{"compound": "Ti2MoNi", "space_group": "P4/mmm", "system": "(110) surface, 6.6 Å film", "method": "optB88-vdW", "density of states within about 0.2 eV of the Fermi level [states/eV per atom]": 1.172}
{"compound": "U2PN2", "space_group": "P-3m1", "expt.": "ordered moment = 1.7 μB (for U, 4 K, neutron diffraction)", "method": "DFT-LDA", "density of states within about 0.2 eV of the Fermi level [states/eV per atom]": 1.813, "spin polarisation near the Fermi level [%]": 27.74, "largest spin moment on one atom [μB]": 0.369}